Computed values

At the PET-MAD-S 1.6 (machine-learned potential) level, orthorhombic Mo1 W2 (Cmme) shows a volume of 16 Å³/atom.
At the PET-OMAD-S (machine-learned potential) level, rhombohedral Al2 As4 In3 N1 (R3m) shows a volume of 23 Å³/atom.
According to MACE-MPA-0 (machine-learned potential), tetragonal Co1 Nb4 Si1 (P4/mcc) has a volume of 16 Å³/atom.
At the SevenNet-l3i5 (machine-learned potential) level, rhombohedral Ag1 Bi1 O3 (R-3) shows a volume of 15 Å³/atom. As measured, it has a volume of 14.81 Å³/atom (diffraction).
At the SevenNet-0 (machine-learned potential) level, Hg2PbSnS4 (Cmmm) shows a volume of 24 Å³/atom.
At the DFT (PBE) level, monoclinic N2 O1 Si1 Zr1 (Cc) shows a volume of 16 Å³/atom.
According to DFT (PBEsol), BaZnAsF (P4/nmm) has a volume of 21 Å³/atom.
At the DFT (PBEsol) level, cubic Ag1 Ge1 Li2 (Fm-3m) shows a volume of 15 Å³/atom. Experimentally, Ag1 Ge1 Li2 (R-3m) has a volume of 15.20 Å³/atom (150 K, diffraction).
At the PBE+D3(BJ) level, orthorhombic Mo3 Nb1 Se8 (Pmm2) shows a volume of 20 Å³/atom.
At the DFT (r2SCAN) level, epsilon-FeSi-type NiSi shows a volume of 11 Å³/atom. Experimentally, NiSi (Pnma) has a volume of 12.10 Å³/atom (diffraction).
According to SevenNet-l3i5 (machine-learned potential), tetragonal ordered Hf0.5Zr0.5O2 (I-4m2) has a volume of 15 Å³/atom.
According to DFT (PBE), trigonal In2 N1 P1 (P3m1) has a volume of 21 Å³/atom.